Computed values

* Ag3Au3O4 (R-3m): r²SCAN a-axis lattice constant 6.556 angstrom, lattice parameter c 13.34 angstrom, volumetric mass density 9.816 g/cm3, mean nearest-neighbour distance 2.022 angstrom
* Zn3CdSe2Te2 (R3m, no. 160): HSE calculated minimum direct band gap 0.896 eV
* Hf2GeN (P63/mmc): r²SCAN mean atomic volume 15 Å³ per atom
* HfTiMoPd (P4mm): GGA-PBEsol mean atomic volume 16 Å³ per atom
* Ca2SrP2 (P-3m1, no. 164): GGA-PBEsol mean atomic volume 28 Å³ per atom
* Sn2AuAg7Sb2 (Fmm2, no. 42): TPSS (remark: doubtful: it includes the strain energy of another functional's geometry) ΔH_f 0.0 eV/atom
* AlAgTe2 (Pmn2_1, no. 31), (100) biaxial strain, ε = -0.8%: HSE calculated minimum direct band gap 0.794 eV, energy relative to the unstrained structure 0.883 meV per atom, direction-averaged in-plane stress σ_ip (positive for tension) -0.556 GPa [measured: unstrained AlAgTe2 (chalcopyrite, I-42d): band gap = 2.35 eV]
* Al4NbTi3 (C2/m, no. 12): GGA-PBEsol DOS near E_F (about ±0.2 eV) 0.746 states/eV per atom, Voigt–Reuss–Hill shear modulus 73.28 GPa, Young's modulus (Voigt–Reuss–Hill average) 185.0 GPa, Hill-averaged Poisson ratio 0.262, longitudinal sound velocity v_l (polycrystalline) 7.110 km s⁻¹, transverse elastic wave velocity in the polycrystal 4.037 km s⁻¹
* HgCd6Te7 (R3m, no. 160): SOGGA11 ΔH_f -0.5 eV/atom
* SiAsS (P-1, no. 2), uniaxial strain ε = -1.2% along [100]: r2SCAN+D3(BJ) (remark: without LO-TO splitting) ω_max(Γ) 545 cm⁻¹
* NiN (F-43m), on the lattice of MnN: r2SCAN+rVV10 DOS near E_F (about ±0.2 eV) 0.832 states/eV per atom, Fermi-surface average of v_F 5.253 10⁵ m/s, largest on-site spin moment 0.000 μ_B
* FeTlB2O6 (R-3, no. 148): PBEsol+SOC (remark: not the ground state) total magnetic moment per atom 0.5 μ_B/atom
* BaSi6N8O (Imm2), -3.6% biaxial strain in the (001) plane: B3LYP calculated minimum direct band gap 6.339 eV
* Rb4HClBr2 (P2/m): r2SCAN+rVV10 calculated energy gap 4.0 eV
* SiO2 (C2, no. 5), (010) biaxial strain, ε = -2.4%: SevenNet-0+D3(BJ) (machine-learned potential) (remark: without LO-TO splitting) ω_max(Γ) 1176 cm⁻¹ [measured: unstrained SiO2 (rutile (stishovite), P42/mnm): highest zone-centre phonon = 967 cm⁻¹ (Raman scattering)]
* InPtRhSc (I-4m2, no. 119): GGA-PBEsol elastic-constant Debye temperature T_D 321.1 K
* Cs2TeN2 (R-3m, no. 166): r²SCAN electron effective mass 1.24 m_e
* CdCu2GeTe4 (I-42m, no. 121): MN15 calculated energy gap 2.0 eV
* AlAuZr (P6_3/mmc, no. 194), uniaxial strain ε = +1.5% along [11-20]: GGA-PBEsol (remark: without LO-TO splitting) ω_max(Γ) 315 cm⁻¹
* ordered Mo0.75W0.25S3 (P1, no. 1): HLE17 calculated energy gap 1.0 eV
* OsGaIn (I4mm), on the lattice of OsGaAl: GGA-PBEsol calculated energy gap 0.0 eV
* MnSn2Te4 (C2/m, no. 12): rev-vdW-DF2+SOC DOS near E_F (about ±0.4 eV) 0.483 states/eV per atom, largest on-site spin moment 3.794 μ_B, maximum absolute m_orb over all atomic sites 0.056 μ_B
* Ac3O4Br (P4/mmm, no. 123): HSE calculated energy gap 3.5 eV
* Ta2Pb4O9 (P6_3/m, no. 176): GGA-PBEsol lowest Γ-point phonon frequency excluding acoustic modes (imaginary reported as negative) -38.80 cm⁻¹, mean high-frequency relative permittivity 5.955, directionally averaged long-wavelength refractive index 2.440, optical anisotropy Δn (n_e − n_o) -0.301
* TiPtSSe3 (Pm), +1.5% biaxial strain in the (100) plane: optB88-vdW DOS near E_F (about ±0.2 eV) 0.092 states/eV per atom, energy relative to the unstrained structure 4.258 meV per atom, direction-averaged in-plane stress σ_ip (positive for tension) 1.974 GPa
* FrBaF3 (R3c): PET-MAD-S 1.6 (machine-learned potential) ΔH_f -3.6 eV/atom
* V3HfO8 (Immm, no. 71): r²SCAN DOS near E_F (about ±0.4 eV) 0.342 states/eV per atom, electron spin polarization in an energy window around E_F 99.95 %, ω_max(Γ) of the simulation cell 780.0 cm⁻¹, largest on-site spin moment 1.025 μ_B
* Ge5S2Se6Te2 (P3m1, no. 156): r2SCAN+rVV10 mean atomic volume 23 Å³ per atom
* RuIr4 (R-3m): SevenNet-l3i5 (machine-learned potential) ΔH_f 0.0 eV/atom
* Ni2Cr (P6_3/mmc, no. 194): r²SCAN (remark: doubtful) total magnetic moment per atom 0.5 μ_B/atom
* GaLuAg2Se4 (I-4, no. 82): GGA-PBEsol (remark: without LO-TO splitting) ω_max(Γ) 236 cm⁻¹
* Ti2Mo2C3 (C2/m): MACE-MPA-0 (machine-learned potential) (remark: without LO-TO splitting) ω_max(Γ) 656 cm⁻¹